Computed values

cesium bismuth bromide (Cs3Bi2Br9) [P-3m1], on the r2SCAN+rVV10 structure by an optimally tuned hybrid with spin-orbit coupling => calculated band gap 3.12 eV; vs experiment: optical gap = 2.62 eV (powder, absorption edge)
Zn2In2S5 [R3m] by HSE06 hybrid DFT => calculated band gap 0.80 eV; vs experiment: band gap = 2.7 eV (IIIa, 300 K, direct, E perpendicular to c, absorption)
chalcopyrite AgFeSe2 by r2SCAN meta-GGA => calculated band gap 0.68 eV; vs experiment: band gap = 0.23 eV (chalcopyrite)
barium bismuth indium sulfide (Ba2BiInS5) [Cmc21] by HSE06+D3 => calculated band gap 2.30 eV; vs experiment: band gap = 1.55 eV (UV-vis-NIR optical absorption)
Bi3O4Cl [C2/c], on the r2SCAN structure by GLLB-SC => calculated band gap 4.40 eV; vs experiment: band gap = 3.16 eV (powder, optical absorption edge)
demicheleite-(Cl) (BiSCl) [Pnma] by r2SCAN+rVV10 => calculated band gap 2.13 eV; vs experiment: band gap = 1.89 eV (experimental value quoted from Springer Materials)
RbAg2SbS4 [P3221], on the r2SCAN+rVV10 structure by PBEsol-1/2 => calculated band gap 1.47 eV
Ba2ZrS4 [I4/mmm], on the r2SCAN+rVV10 structure by G0W0@HSE06 => calculated band gap 1.87 eV
akimotoite (MgSiO3) [R-3] by B3LYP => calculated band gap 8.36 eV; vs experiment: MgSiO3 (enstatite, Pbca): band gap = 8.8 eV (300 K, normal-incidence specular reflectance)
orthorhombic LaScO3 by optB86b-vdW => calculated band gap 3.93 eV; vs experiment: band gap = 6.0 eV (onset of optical conductivity)
calcite-type CoCO3 by r2SCAN+D3 (remark: D3 may have made this false) => calculated band gap 1.53 eV
Cs3Nb2AsSe11 [Cc] by DFT (PBEsol) => calculated band gap 1.11 eV